Calculations on Ag1 S2 Sb1 (space group P2/c) with r²SCAN + SOC yield an E$_{g}$ (r2SCAN+SOC) of 0.85 eV. In the lab, Ag1 S2 Sb1 (miargyrite, monoclinic, Cc) shows a band gap of 1.72 eV (powder, diffuse reflectance spectroscopy).

With r²SCAN + SOC, we obtain for Br6 Cs1 Sn1 Tl1 (space group P312) an E$_{g}$ (r2SCAN+SOC) of 1.97 eV.

Calculations on Ba4 S3 Te1 (space group Cmmm) with r²SCAN + SOC yield an E$_{g}$ (r2SCAN+SOC) of 1.98 eV.

Calculations on F5 Li1 Ti1 (space group Immm) with r²SCAN + SOC yield an E$_{g}$ (r2SCAN+SOC) of 4.49 eV.

Calculations on TiSb(PO4)3 (space group R3c) with r²SCAN + SOC yield an E$_{g}$ (r2SCAN+SOC) of 3.37 eV.

Calculations on Al1 F6 In1 Mg1 (space group P312) with r²SCAN + SOC yield an E$_{g}$ (r2SCAN+SOC) of 4.20 eV.

Calculations on Cs3 F8 Na1 Zn2 (space group P$\bar{3}$m1) with r²SCAN + SOC yield an E$_{g}$ (r2SCAN+SOC) of 5.80 eV.

Calculations on barytocalcite BaCa(CO$_{3}$)$_{2}$ with r²SCAN + SOC yield an E$_{g}$ (r2SCAN+SOC) of 5.40 eV.

Calculations on Bi1 Na1 S1 Se1 (space group R3m) with r²SCAN + SOC yield an E$_{g}$ (r2SCAN+SOC) of 1.04 eV.

With r²SCAN + SOC, we obtain for Cl2 Cu2 Fr1 I1 (space group P2$_{1}$/m) an E$_{g}$ (r2SCAN+SOC) of 2.36 eV.

With r²SCAN + SOC, we obtain for Bi2 F2 Rb2 S3 (space group C2/m) an E$_{g}$ (r2SCAN+SOC) of 1.09 eV.

With r²SCAN + SOC, we obtain for S4 Te3 Y4 (space group C2/m) an E$_{g}$ (r2SCAN+SOC) of 1.61 eV.

With r²SCAN + SOC, we obtain for Si(NH$_{3}$)$_{2}$F$_{4}$·2NH$_{3}$ (space group Cmce) an E$_{g}$ (r2SCAN+SOC) of 5.76 eV.

With r²SCAN + SOC, we obtain for Ba1 Cu1 La1 Se3 (space group Cmcm) an E$_{g}$ (r2SCAN+SOC) of 1.39 eV.

Calculations on Ac1 N1 O1 Yb1 (space group Pca2$_{1}$) with r²SCAN + SOC yield an E$_{g}$ (r2SCAN+SOC) of 0.00 eV.

With r²SCAN + SOC, we obtain for C$_{4}$H$_{6}$ClLiO$_{6}$ (space group P$\bar{1}$) an E$_{g}$ (r2SCAN+SOC) of 5.72 eV.

With r²SCAN + SOC, we obtain for Rb3Ir2H9 (space group P63/mmc) an E$_{g}$ (r2SCAN+SOC) of 2.51 eV.

With r²SCAN + SOC, we obtain for Hf7 O16 Ti1 (space group P1) an E$_{g}$ (r2SCAN+SOC) of 3.45 eV.

With r²SCAN + SOC, we obtain for Ce1 Cl5 Li1 (space group C2/c) an E$_{g}$ (r2SCAN+SOC) of 1.58 eV.

With r²SCAN + SOC, we obtain for F6 In1 Mg1 Rb1 (space group Imma) an E$_{g}$ (r2SCAN+SOC) of 5.54 eV.

With r²SCAN + SOC, we obtain for C16H10Br12 (space group P-1) an E$_{g}$ (r2SCAN+SOC) of 2.63 eV.

Calculations on Ca1 Cs1 F7 Zr1 (space group Cmcm) with r²SCAN + SOC yield an E$_{g}$ (r2SCAN+SOC) of 6.82 eV.

Calculations on As1 Cs2 Li1 S4 (space group Cmc2$_{1}$) with r²SCAN + SOC yield an E$_{g}$ (r2SCAN+SOC) of 2.24 eV.

Calculations on CsAgMgTe2 (space group I-4m2) with r²SCAN + SOC yield an E$_{g}$ (r2SCAN+SOC) of 2.10 eV.

With r²SCAN + SOC, we obtain for As1 Cl2 Cs5 S4 (space group Amm2) an E$_{g}$ (r2SCAN+SOC) of 2.60 eV.

Calculations on Al1 Au1 Te2 (space group I$\bar{4}$2m) with r²SCAN + SOC yield an E$_{g}$ (r2SCAN+SOC) of 1.48 eV.

Calculations on C1 La1 Na2 O7 P1 (space group P2$_{1}$/m) with r²SCAN + SOC yield an E$_{g}$ (r2SCAN+SOC) of 4.54 eV.

With r²SCAN + SOC, we obtain for La2 Nb3 O8 S2 (space group Pnnm) an E$_{g}$ (r2SCAN+SOC) of 0.80 eV.

Calculations on 18R-ZnS with r²SCAN + SOC yield an E$_{g}$ (r2SCAN+SOC) of 2.71 eV. In experiments on ZnS (zinc-blende, F-43m), the band gap is 3.67 eV (298 K, direct, optical absorption).

With r²SCAN + SOC, we obtain for Ca1 Cd5 O6 (space group C2/m) an E$_{g}$ (r2SCAN+SOC) of 0.79 eV.

Calculations on Ge2 Lu2 O7 (space group P$\bar{1}$) with r²SCAN + SOC yield an E$_{g}$ (r2SCAN+SOC) of 4.28 eV.

With r²SCAN + SOC, we obtain for Bi3 O12 Sb1 W2 (space group P1) an E$_{g}$ (r2SCAN+SOC) of 2.00 eV.